DFT results

PBE predicts that rhombohedral BiLiO₂ in R3̄m, #166 has an electron effective mass of 0.38 m0.

HSE06 gives ScPbPBr2 in P-6m2 a calculated smallest valence-to-conduction band gap at the same k-point of 1.709 eV.

PBEsol predicts that orthorhombic CFe₂ in Pnnm, #58 (biaxially strained by +3% in the (100) plane) (remark: doubtful) has a strain energy of 15.31 meV/atom.

LDA predicts that Al3B5N8 in Pmm2 (at 2 GPa) has an electron effective mass of 0.71 m0.

PET-OMAD-S (machine-learned potential) predicts that CsRbLi4Cl6 in C2/m has an enthalpy of formation of -1.91 eV/atom.

HSE03 predicts that ZrSnO4 in C2 has a calculated smallest valence-to-conduction band gap at the same k-point of 4.041 eV.

rev-vdW-DF2 predicts that BAs in P63/mmc (remark: without LO-TO splitting) has a highest-frequency Γ mode without LO–TO splitting of 821 1/cm. In experiments on BAs (zinc blende, F-43m), the highest zone-centre phonon is 698 cm⁻¹ (single crystal, 294 K, Raman spectroscopy).

PW91 predicts that cubic Cl₆K₂Sn in Fm3̄m, #225 has a cell volume per atom of 29.7 Å³/atom. Experiment gives Cl6K2Sn (Fm-3m) a volume of 27.45 Å³/atom (diffraction).

vdW-DF-cx predicts that C15 CaAl2 in Fd-3m (at 1.5 GPa) has an electronic DOS in a window of about ±0.2 eV centered on the Fermi energy of 0.468 states/eV per atom.

PBE gives Sn3SiGe4 in P3m1 a cell volume per atom of 27.9 Å³/atom.

LDA predicts that rock-salt CsF has an orientationally averaged electronic relative permittivity εr,∞ of 2.529, a zero-frequency electronic refractive index (directional average) of 1.590 and an extraordinary minus ordinary refractive index of 0.000. In experiments on it, the electronic permittivity is 2.2 and the refractive index is 1.48 (emission peak 390 nm).

revPBE gives tetragonal AsGa₆P₅ in P4̄m2, #115 (-1% uniaxial deformation along [100]) a calculated smallest valence-to-conduction band gap at the same k-point of 1.579 eV.

PBEsol gives hexagonal Co₁₂Hf₂P₇ in P6̄, #174 (alternating spin-up and spin-down (0001) planes) a magnetic moment of 0.19 μB per atom.

SevenNet-l3i5 (machine-learned potential) predicts that cubic F₆TiTl₃ in Fm3̄m, #225 has an enthalpy of formation of -2.44 eV/atom.

MACE-MPA-0 (machine-learned potential) gives orthorhombic Fe₂HfSi₂ in Pbcm, #57 (biaxially strained by -3% in the (100) plane) a cell volume per atom of 12.2 Å³/atom.

PBE predicts that monoclinic FeGe₅Pr₂Si in C2/m, #12 has an enthalpy of formation of -0.46 eV/atom.